Calculated properties

Compound & Symmetry & System & Functional & Remark & Result & expt. \\
\hline
Cu2GeHgSe3Te & Cm & uniaxially strained by +1.2% along [010] & r2SCAN & - & unit-cell parameter a 8.358 Å; lattice parameter b 8.427 Å; unit-cell parameter c 6.944 Å; calculated density 6.440 g cm⁻³; average nearest-neighbor distance 2.470 Å; minimum first-shell distance around Cu 2.411 Å & - \\
KPrS2 & R-3m & ε_biax = -1.6% in the (0001) plane & PBEsol & - & calculated energy gap 0.00 eV & - \\
BaLi4Sb2 & R-3m & - & AM05 & doubtful: it includes the strain energy of another functional's geometry & formation energy per atom -0.76 eV/atom & - \\
Hg2S4TeZn3 & Imm2 & - & HSE06 & - & calculated density 5.936 g cm⁻³; average nearest-neighbor distance 2.441 Å; unit-cell parameter a 4.051 Å; lattice parameter b 4.080 Å; unit-cell parameter c 28.88 Å; average nearest-neighbor distance at the 4-coordinate Zn site 2.422 Å & - \\
CoFe4Ni15 & P4/mmm & - & MEAM (force field) & without LO-TO splitting & highest-frequency Γ mode without LO–TO splitting 307 cm^-1 & - \\
SrBi2O6 & P-31m & at 5 GPa & PBEsol & - & CBM effective mass 0.36 m₀ & - \\
As8GeMg4Sn3 & P1 & uniaxially strained by -1% along [001] & mBEEF & - & directional harmonic mean hole mass ⟨1/m_h*⟩⁻¹ 0.270 m₀ & - \\
C6H8N2 & P21/c & - & r2SCAN+D3(BJ) & - & formation energy per atom -0.09 eV/atom & - \\
Nb2Se6Sn & C2/m & - & rVV10 & - & average volume per atom 24.8 Å³/atom & - \\
AlB2-type niobium diboride & P6/mmm & +2.25% [1-100]/[11-20] shear strain & PET-OMAD-S (machine-learned potential) & - & total energy per atom referenced to zero strain 3.070 meV/atom; τ_shear 4.791 GPa & - \\
N2OZr2 & C2/m & - & LDA & - & calculated energy gap 1.67 eV & - \\
platinum monoxide & Fm-3m & - & r2SCAN & - & average volume per atom 12.0 Å³/atom & PtO (P42/mmc): volume 12.34 Å³/atom (diffraction) \\
GeF2O3S2 & P3121 & - & rev-vdW-DF2 & - & formation energy per atom -1.24 eV/atom & - \\
Co6FeNi & Cmmm & - & PET-OMat-S (machine-learned potential) & without LO-TO splitting & highest-frequency Γ mode without LO–TO splitting 274 cm^-1 & - \\
NbO5Ta & Pm & under an applied pressure of 10 GPa & r2SCAN & - & average volume per atom 12.3 Å³/atom & - \\
BaS4SrZr & P21/m & at the lattice parameters of BaSrTiS4 & MS1 & - & calculated direct gap E_g,dir 2.837 eV & - \\
PdTe5 & C2/m & +2% (001) biaxial strain, out-of-plane dimension fixed & v2-sregTM & - & average DOS within approximately ±0.2 eV of the Fermi level 0.133 states/eV per atom & - \\
AsF3S & Pnma & - & vdW-DF-cx & doubtful: it includes the strain energy of another functional's geometry & formation energy per atom -0.78 eV/atom & - \\
Cd2InRh3 & P4/mmm & - & HSE06 & - & formation energy per atom -0.40 eV/atom & - \\
As2Ba3S8 & P-3m1 & ε_biax = +1.5% in the (0001) plane & HLE16 & - & CBM effective mass 0.59 m₀ & - \\
Co5Al & Amm2 & spins ferromagnetic & PBEsol & - & unit-cell parameter a 3.993 Å; lattice parameter b 2.553 Å; unit-cell parameter c 12.69 Å; calculated density 8.257 g cm⁻³; average nearest-neighbor distance 2.428 Å & - \\
Ti2CdBr4 & C2/m & - & rSCAN & doubtful: it includes the strain energy of another functional's geometry & formation energy per atom -1.11 eV/atom & - \\
CdLa2MnO6 & R-3 & - & HSE06 & - & calculated energy gap 3.53 eV & - \\
Na3NbSe2Te2 & Fmm2 & - & PBEsol+DMFT & - & max. long-lived d moment (PM state) 0.032 Bohr magnetons; highest instantaneous on-site magnetic moment of the d electrons 1.684 Bohr magnetons & - \\